DFT results

formula	symmetry	theory	remark	highest phonon wavenumber at q = 0 (without LO–TO splitting) [cm⁻¹]	experimental value
trigonal ZrLi2F6	-	LDA	without LO-TO splitting	591	-
pyrochlore La2Hf2O7	Fd-3m	vdW-DF3-opt2	without LO-TO splitting	751	highest zone-centre phonon = 755 cm⁻¹ (pyrochlore, powder, highest Raman-active mode, F2g, Raman spectroscopy)
T′-phase CuNd2O4	-	BEEF-vdW	without LO-TO splitting	483	highest zone-centre phonon = 511 cm⁻¹ (tetragonal T' structure, single crystal, infrared reflectivity)
orthorhombic Ta3N5	-	OFR2	without LO-TO splitting	886	Ta3N5 (orthorhombic Ta3N5, Cmcm): highest zone-centre phonon = 910 cm⁻¹ (film, 300 K, Raman spectroscopy)